formula & symmetry & method & result & experiment \\
\hline
AgCo & #129 & PBE & density 9.563 g/cm³; mean distance to the nearest neighbour 2.569 Å; lattice constant a 2.804 Å; lattice constant c 7.369 Å; mean distance from the Co site to its 14 nearest neighbours 2.782 Å & - \\
barium monoxide & #129 & rev-vdW-DF2 & density 6.148 g/cm³; mean distance to the nearest neighbour 2.609 Å; lattice constant a 4.707 Å; lattice constant c 3.738 Å; mean distance from the Ba site to its 4 nearest neighbours 2.609 Å & BaO (rock salt, Fm-3m): density 5.992 g/cm³ (298 K, X-ray density) \\
CdCuO₂ & #156 & LDA & density 6.706 g/cm³; mean distance to the nearest neighbour 1.978 Å; lattice constant a 3.269 Å; lattice constant c 5.565 Å & - \\
rock-salt vanadium monocarbide & #225 & PBEsol & density 5.992 g/cm³; mean distance to the nearest neighbour 2.059 Å; lattice constant a 4.117 Å; mean distance from the V site to its 6 nearest neighbours 2.059 Å & density 5.8 g/cm³, a = 4.165 Å (B1) \\
InIrP & #216 & r2SCAN & density 10.05 g/cm³; mean distance to the nearest neighbour 2.628 Å; lattice constant a 6.068 Å; mean distance from the P site to its 4 nearest neighbours 2.628 Å & - \\
BeK₄P₂ & #166 & PBEsol & density 1.721 g/cm³; mean distance to the nearest neighbour 2.720 Å; lattice constant a 5.513 Å; lattice constant c 25.01 Å; mean distance from the Be site to its 2 nearest neighbours 1.990 Å & a = 5.588, c = 25.132 Å \\
Sn₄PbTe₅ & #139 & r2SCAN & density 6.662 g/cm³; mean distance to the nearest neighbour 3.175 Å; lattice constant a 4.533 Å; lattice constant c 32.02 Å; mean distance from the Te site to its 6 nearest neighbours 3.204 Å & - \\
SnHfSr₂O₆ & #123 & PBEsol & density 6.919 g/cm³; mean distance to the nearest neighbour 2.201 Å; lattice constant a 4.096 Å; lattice constant c 8.130 Å; mean distance from the Sn site to its 6 nearest neighbours 2.037 Å & - \\
AuAg2 & Fm-3m & PBEsol & density 11.23 g/cm³; mean distance to the nearest neighbour 2.706 Å; lattice constant a 6.249 Å; mean distance from the Ag site to its 4 nearest neighbours 2.706 Å & - \\
Nb₂Ta₂TiN₅ & #160 & PBE & density 10.46 g/cm³; mean distance to the nearest neighbour 2.178 Å; mean distance from the Ti site to its 6 nearest neighbours 2.149 Å & - \\
Ta₃SiC₄ & #215 & PBEsol & density 9.888 g/cm³; mean distance to the nearest neighbour 1.975 Å; lattice constant a 4.702 Å; mean distance from the Ta site to its 4 nearest neighbours 2.081 Å & - \\
In2AlAs3 & P3m1 & PBEsol & density 5.056 g/cm³; mean distance to the nearest neighbour 2.541 Å; lattice constant a 4.208 Å; lattice constant c 10.31 Å; mean distance from the As site to its 4 nearest neighbours 2.578 Å & - \\
ZnCuO₂ & #115 & PBE & density 5.550 g/cm³; mean distance to the nearest neighbour 1.985 Å; lattice constant a 3.197 Å; lattice constant c 4.712 Å; mean distance from the Cu site to its 4 nearest neighbours 1.987 Å & - \\
NbTaTiC₃ & #156 & r2SCAN & density 9.101 g/cm³; mean distance to the nearest neighbour 2.207 Å; lattice constant a 3.137 Å; lattice constant c 7.660 Å; mean distance from the Ti site to its 6 nearest neighbours 2.198 Å & - \\
Mo₂WTaC₄ & #187 & PBEsol & density 10.38 g/cm³; mean distance to the nearest neighbour 2.083 Å; lattice constant a 3.609 Å; lattice constant c 8.580 Å; mean distance from the C site to its 4 nearest neighbours 2.097 Å & - \\
NbZrSi₂ & #26 & PBEsol & density 6.179 g/cm³; mean distance to the nearest neighbour 2.535 Å; lattice constant a 3.738 Å; lattice constant b 5.148 Å; lattice constant c 6.711 Å; mean distance from the Nb site to its 7 nearest neighbours 2.700 Å & - \\
PbRb₂O₃ & #36 & PBE & density 5.518 g/cm³; mean distance to the nearest neighbour 2.374 Å; lattice constant a 11.17 Å; lattice constant b 7.470 Å; lattice constant c 6.149 Å; mean distance from the Rb site to its 6 nearest neighbours 3.014 Å & a = 10.838, b = 7.494, c = 6.011 Å (diffraction, on the paper's own axes); PbRb2O3 (Pnma): density 5.84 g/cm³ (single crystal, X-ray density, X-ray diffraction) \\
ordered TaGe₀.₅Si₁.₅ & #5 & PBEsol & density 9.716 g/cm³; mean distance to the nearest neighbour 2.557 Å; lattice constant a 4.810 Å; lattice constant b 8.488 Å; lattice constant c 4.965 Å; β of the conventional cell 119.0 ° & - \\
Zn4HfSnO8 & P2/m & r2SCAN & density 6.999 g/cm³; mean distance to the nearest neighbour 1.960 Å; lattice constant a 5.211 Å; lattice constant b 3.252 Å; lattice constant c 9.614 Å; β of the conventional cell 90.21 ° & - \\
HgScPd₂ & #225 & LDA & density 11.50 g/cm³; mean distance to the nearest neighbour 2.780 Å; lattice constant a 6.421 Å; mean distance from the Sc site to its 8 nearest neighbours 2.780 Å & - \\
ordered In₀.₂Al₀.₈N & #160 & PBE & density 4.171 g/cm³; mean distance to the nearest neighbour 1.917 Å; lattice constant a 3.195 Å; lattice constant c 39.56 Å; mean distance from the Al site to its 4 nearest neighbours 1.931 Å & - \\
spinel zinc aluminum selenide & - & PBEsol & density 4.914 g/cm³; mean distance to the nearest neighbour 2.477 Å; lattice constant a 10.56 Å; mean distance from the Al site to its 6 nearest neighbours 2.549 Å & density 4.84 g/cm³ (spinel, high-pressure phase, made at 4.5 GPa and 400 C, X-ray density), a = 10.61 Å (spinel, metastable high-pressure phase) \\
BaNa₄N₂ & #141 & PBE & density 2.720 g/cm³; mean distance to the nearest neighbour 2.466 Å; lattice constant a 4.571 Å; lattice constant c 30.07 Å; mean distance from the Na site to its first shell of neighbours 2.529 Å & - \\
La₂GeBr₂ & #166 & r²SCAN+D3(BJ) & density 5.065 g/cm³; mean distance to the nearest neighbour 3.074 Å; lattice constant a 4.405 Å; lattice constant c 29.87 Å; mean distance from the Br site to its 3 nearest neighbours 3.095 Å & - \\